First-principles data

thallium chloride TlCl (Fm-3m, No. 225), (001) slab, 12.7 Å thin film | GW (G₀W₀@r2SCAN) | calculated minimum direct band gap: 5.129 eV [experiment: bulk TlCl (CsCl structure, Pm-3m): smallest direct gap = 3.41 eV (4.2 K, X6+ to X6-)]
Bi2Se2Te (R3m), sheet, 1 layer | TASK | calculated minimum direct band gap: 2.011 eV [experiment: bulk Bi2Se2Te (alloy, R-3m): band gap = 0.25 eV (ARPES at 10-80 K)]
monoclinic ZnAs2 | DFT-HSE06 | calculated minimum direct band gap: 0.904 eV [experiment: band gap = 0.98 eV (300 K, exciton line in transmission plus binding energy)]
H3CdSI3 (P1, No. 1), sheet, 4-layer stack | HISS | calculated minimum direct band gap: 2.309 eV | hole effective mass (harmonic mean over directions): 1.451 m₀
Pb2SeTe(100) surface (Pmmn, No. 59), 8.8 Å thin film | HSE12 | calculated minimum direct band gap: 1.462 eV [experiment: bulk PbSe0.5Te0.5 (alloy, Fm-3m): band gap = 0.3 eV (300 K, optical gap)]
Hf3TiS4Se4 (Cm, No. 8) | HSE03 | calculated minimum direct band gap: 0.778 eV | hole effective mass (harmonic mean over directions): 0.273 m₀
strontium tantalum oxide SrTa2O6 (P-31m, No. 162), (11-20) slab, 10.6 Å thin film | HSEsol+SOC | calculated minimum direct band gap: 5.830 eV [experiment: bulk SrTa2O6 (orthorhombic, Pnma): band gap = 4.4 eV]
calcium oxide CaO2 (Pna2_1, No. 33) | SCAN | calculated minimum direct band gap: 4.300 eV